We ran hybrid DFT (HSE06) on Al7IrW12O48 (space group P1) and found that its computed band gap is 2.24 eV. We ran DFT (r2SCAN) on RbKAgSeCl (space group P63mc) and found that its electronic part of the relative permittivity at the r²SCAN level is 4.46. We ran r2SCAN+U on LiFeB2O5 (space group P-1) and found that its shear modulus μ is 58 GPa and its Young's modulus (Y) is 146 GPa. When the (110) face of Ca17CuMo5ReO36 (space group P1) is calculated with DFT (r2SCAN), the specific surface energy is 0.91 J/m². When Th3Te (space group Pbcm) is calculated with DFT (r2SCAN), the magnetic moment is 0.00 μB per atom. When Ba2CdO3 (space group Imm2) is calculated with r2SCAN+rVV10, the cell volume per atom is 18.8 Å^3/atom. When Mn3SnSb (space group C2/m) is calculated with DFT (r2SCAN), the maximum on-site magnetic moment is 3.70 Bohr magnetons, the saturation magnetisation μ_0M_s is 0.00 T, the Fermi-level spin polarization magnitude is 0.00 % and the FM stabilisation energy against the most favourable competing order is -16 meV per magnetic atom. We ran r2SCAN+U+rVV10 on LiCuO2 (space group C2/m) and found that its enthalpy of formation is -1.22 eV/atom. When the (001) face of copper(II) aluminate (CuAl2O4) (space group I41/amd) is calculated with r2SCAN+U (remark: may be polar), the specific surface energy is 1.48 J/m². We ran DFT (r2SCAN) on iron hemiboride (Fe2B) (space group P-62m) and found that its density is 7.34 g/cm3, its energy relative to competing phases is 78 meV/atom, its atomization energy per atom is 5.34 eV/atom and its DOS at EF is 0.66 per eV per atom. When Fe2B (I4/mcm) is measured, the density is 7.43 g/cm³. We ran hybrid DFT (HSE06) on strontium metaniobate (SrNb2O6) (space group P-31m) and found that its computed band gap is 5.29 eV. Experiment gives SrNb2O6 (P21/c) a band gap of 4.18 eV (powder, UV-vis diffuse reflectance absorption edge). We ran r2SCAN+rVV10 on NbMoTcS6 (space group P63/m) and found that its density is 4.80 g/cm3 and its atomization energy per atom is 5.25 eV/atom. We ran DFT (r2SCAN) on BaRh8Ga6Bi2 (space group P4/nmm) and found that its shear modulus μ is 50 GPa and its Young's modulus (Y) is 130 GPa. We ran r2SCAN+rVV10 on (NH4)2Cd(NH3)2(C2O4)Cl2 (space group P-1) and found that its stabilisation energy of the self-trapped hole relative to the delocalised hole is 1.37 eV and its ε_STH − ε_VBM is 3.36 eV. When Mg3MoO6 (space group R3) is calculated with DFT (r2SCAN), the bulk elastic modulus is 150 GPa. When CaNi2Ga (space group Pmma) is calculated with DFT (r2SCAN), the cell volume per atom is 16.5 Å^3/atom. We ran r2SCAN+rVV10 on potassium auride (KAu) (space group Pm-3m) and found that its bulk elastic modulus is 21 GPa. When lead(II) metavanadate (PbV2O6) (space group C2/m) is calculated with DFT (PBEsol), the bulk elastic modulus is 26 GPa. Measurements on PbV2O6 (Pnma) find a bulk modulus of 86.1 GPa (synchrotron powder X-ray diffraction under pressure in neon). We ran DFT (r2SCAN) on Sc2ZrN3 (space group P63/mmc) and found that its bulk elastic modulus is 228 GPa. When ScCl3 (space group P63/mmc) is calculated with an optimally tuned hybrid, the computed band gap is 6.26 eV. We ran DFT (r2SCAN) on Sc8Hf6N9 (space group R-3m) and found that its shear modulus μ is 121 GPa and its Young's modulus (Y) is 295 GPa. When Mn3Ga2C (space group P4132) is calculated with DFT (r2SCAN), the magnetic moment is 0.00 μB per atom. We ran r2SCAN+rVV10 on the (101) face of Mg29Ga2Te32 (space group P-42m) (remark: may be polar) and found that its specific surface energy is 0.57 J/m². When PbFe5(HSO4)7(SO4)5 (space group P1) is calculated with r2SCAN+U+rVV10, the computed smallest direct gap is 2.44 eV. When Mo7S13 (space group Pmn21) is calculated with r2SCAN+D4, the shear modulus μ is 31 GPa and the Young's modulus (Y) is 76 GPa. When YThSi2 (space group C2/c) is calculated with DFT (r2SCAN), the cell volume per atom is 23.2 Å^3/atom. When Pd3PtGa2Al3 (space group R3m) is calculated with DFT (r2SCAN), the shear modulus μ is 39 GPa and the Young's modulus (Y) is 107 GPa. When Mg18GeSe6S13 (space group R3) is calculated with evGW0 from r2SCAN, the minimum direct band gap (evGW0) is 4.09 eV. When LaBiO2Te (space group I4mm) is calculated with hybrid DFT (HSE06), the computed smallest direct gap is 1.85 eV. When WCrCo2B2 (space group Pmn21) is calculated with DFT (r2SCAN), the bulk elastic modulus is 290 GPa. We ran DFT (r2SCAN) on B13C3N12 (space group P-6) and found that its magnetic moment is 0.00 μB per atom. When rutile-type zirconium(IV) oxide is calculated with r2SCAN+rVV10, the electron effective mass is 0.97 m0.